NaCuCl2 (No. 166) by r2SCAN => CBM effective mass 0.35 mₑ
Fe2Ru3Ni3 (No. 47), uniaxially strained by +2.4% along [010], zero transverse strain by PBEsol => mean distance to the closest neighbouring atom 2.542 Å, minimum first-shell distance around Ni 2.534 Å, longest Ni bond length in the first coordination shell 2.613 Å
B2 MgAg (No. 221), (001) in-plane biaxial strain of +1.5% by PBE => average DOS within approximately ±0.2 eV of the Fermi level 0.283 states/eV per atom, average v_F 12.54 10⁵ m/s, E(ε) − E(0) 1.332 meV/atom, mean in-plane stress (negative in compression) 0.998 GPa
Y3NbO7 (No. 65) by r2SCAN => longest Nb bond length in the first coordination shell 1.993 Å
ordered SnS1.25Se0.75 (No. 156), (0001) in-plane biaxial strain of +0.8% by HSE06@PBE => calculated band gap 1.26 eV [observed: unstrained SnS1.25Se0.75 (alloy, P-3m1): optical gap 1.71 eV (300 K, piezoreflectance)]
titanium monosulphide (TiS) (No. 216) by PBEsol (remark: doubtful: it includes the strain energy of another functional's geometry) => enthalpy of formation -1.00 eV atom⁻¹ [observed: TiS (P63/mmc): formation enthalpy -63.4 kcal/mol (298 K)]
WMo3Se2Te6 (No. 156) by rev-vdW-DF2 => mean atomic volume 24.3 Å^3/atom
Sr2MnVO6 (No. 123) by revPBE => average DOS within approximately ±0.2 eV of the Fermi level 0.209 states/eV per atom, DOS spin polarization near E_F -27.08 %, largest on-site spin moment 2.489 μ_B
Zr3Ta2Nb2N7 (No. 160) by PET-OMAD-S (machine-learned potential) => minimum optical phonon frequency ω_min at the Γ point (imaginary modes negative) 68.84 1/cm
Ag3Cu3Sn2 (Pmm2), -1% biaxial strain in the (001) plane by MACE-MPA-0 (machine-learned potential) => mean atomic volume 17.0 Å^3/atom
ordered SnS0.5Se0.5 (No. 166) by PBE => mean atomic volume 26.3 Å^3/atom
ordered Ga0.5Al0.5Sb (No. 115) by MACE-MPA-0+D3(BJ) (machine-learned potential) => bulk elastic modulus 58 GPa